compound	symmetry	case	method	remark	mean atomic volume [Å^3/atom]	experiment
ScGaO3	R-3c	-	PBEsol	-	10	-
InAl2N3	P-3m1	-	PET-MAD-S 1.6 (machine-learned potential)	-	10	-
Zr4Ta4SiGe3	I4mm	-	r2SCAN	-	19	-
NiAu2Zn	P4/mmm	-	AM05	-	14	-
Ir2SeSF2	Pm	-	vdW-DF3-opt1	-	16	-
CoRhAs2	Pmn2_1	-	PET-OMat-S (machine-learned potential)	-	15	-
Sc3HfTa2P6	C2/m	-	HSE06	-	17	-
Al5P2As2Sb	Imm2	-	r2SCAN	-	23	-
MgGeAs2	I-42d	-	r2SCAN	-	25	-
CdMgSe2	Pmc2_1	-	PBEsol	-	27	-
Sr3Sc2Cu2O5Te2	I4/mmm	-	PBEsol	-	17	-
RhCuTe4	P2/m	+1.6% axial strain in the [100] direction	SevenNet-l3i5 (machine-learned potential)	-	25	-
TaMo3	Immm	-	BEEF-vdW	-	16	-
MoSiGe	P3_212	pressurized to 6 GPa	HSE06	-	14	-
PdNb2S4Se2	C2/m	+1% axial strain in the [010] direction	rVV10	-	21	-
half-Heusler TaFeSb	-	+1.6% equibiaxial strain in (111)	LDA	-	17	-
K3Na3Sb2AsH3	R3	-	PET-OMAD-S (machine-learned potential)	-	27	-
Ba2GaO3Br	P4/nmm	-	r2SCAN+D3(BJ)	-	19	-
sulfur	Cmme	pressurized to 2 GPa	HSE06+D3	-	22	S (Fddd) at ambient pressure: volume 25.52 Å³/atom (diffraction)
Mg4Pt3AuAlGa	P1	-	r2SCAN	-	18	-
SrScAu2Ga2	P-3m1	-	MACE-MPA-0 (machine-learned potential)	-	22	-
Ti2CuPdAl2	C2/m	-	HISS	doubtful	15	-
BeZn2CdSe4	P-42m	-	PBEsol	-	22	-
SrPtZn2Ga	Imm2	-	r2SCAN	-	20	-